Simulation summary

crystal	symmetry	functional	result	observed
rhombohedral Bi6 Ge1 Se10	R-3m	r²SCAN + SOC	magnitude of the valence-band spin splitting 0.00 meV; valence-band spin-splitting coefficient α 0.00 eV Å; conduction-band spin splitting Δc 0.00 meV; spin-splitting strength α in the conduction band 0.00 eV Å	-
hexagonal Mn1 O3 Sc1	P63cm	DFT-r2SCAN	ΘCW -461 K	Mn1 O3 Sc1 (P21/c): Curie-Weiss temperature -100 K (roughly, from the magnetic susceptibility)
HfNi15Si4	P4/mmm	DFT-r2SCAN	450 nm reflectance 55 %; 550 nm reflectance 65 %; 633 nm reflectance 67 %; 650 nm reflectance 67 %	-
triclinic C14H16N2O8Zn	P-1	r²SCAN+rVV10 shifted to the HSE06 gap	zero-frequency electronic refractive index 1.87; clamped-ion dielectric permittivity ε(∞) 3.49; real part of the complex refractive index at 589 nm 1.99; long-wavelength refractive-index anisotropy 0.657; birefringence Δn at 589 nm 0.900; photon energy hν at the 1 per micron onset of direct absorption 3.06 eV	-
monoclinic As1 La4 Sb2 Se1	P2/m	r²SCAN+rVV10	free-carrier plasma frequency 3.17 eV; RMS Fermi velocity 6.57 ×10⁵ m/s; ρ0 × λ 32.4 ×10⁻¹⁶ Ω m²; min. plasma freq. 3.13 eV; Drude plasma energy (maximum over directions) 3.21 eV; resistivity–mean free path product along the best axis 31.5 ×10⁻¹⁶ Ω m²	-
tetragonal Pt5 Sc4 Sr1	P4/mmm	DFT-r2SCAN	calculated fundamental gap including spin–orbit effects 0.00 eV	-
hexagonal Ca1 Cu1 Ge1	P-6m2	DFT-r2SCAN	free-carrier plasma frequency 5.22 eV; RMS Fermi velocity 7.87 ×10⁵ m/s; ρ0 × λ 14.9 ×10⁻¹⁶ Ω m²; min. plasma freq. 4.42 eV; Drude plasma energy (maximum over directions) 6.53 eV; resistivity–mean free path product along the best axis 10.2 ×10⁻¹⁶ Ω m²	-
rhombohedral I6 K2 Pu1 Rb1	R3	r²SCAN+U	spin splitting between the valence band edges 0.42 eV; CBM offset between the two spin channels 1.76 eV	-
triclinic Cu1 O8 Tb1 W2	P-1	DFT-r2SCAN	bulk/shear modulus ratio 2.57; compressional wave velocity 4.82 km/s; S-wave velocity VS 2.44 km/s; mean acoustic wave velocity 2.74 km/s; Debye temperature (ΘD) 352 K; minimal lattice thermal conductivity (k_min) 1.0 W/m-K	-
orthorhombic Cu1 S3 V1	Pnma	r²SCAN shifted to the HSE06 gap	calculated absorption onset relative to the band gap 0.12 eV; photon energy hν at the 10 per micron onset of direct absorption 1.03 eV; direct absorption coefficient at 589 nm 34 per μm; photovoltaic efficiency limit of a 0.5 μm film from direct optical transitions 22.1 %	-
orthorhombic Ag3 La1 Y1	Cmcm	DFT-r2SCAN	imaginary part of the interband dielectric function at 0.5 eV 82; imaginary part of the interband dielectric function at 0.75 eV 56; imaginary part of the interband dielectric function at 1 eV 48; imaginary part of the interband dielectric function at 1.25 eV 29; imaginary part of the interband dielectric function at 1.5 eV 15; imaginary part of the interband dielectric function at 2 eV 11	-
monoclinic Ag1 S5 Sb3	C2/m	DFT-r2SCAN	conduction-band effective mass 0.31 m_e	-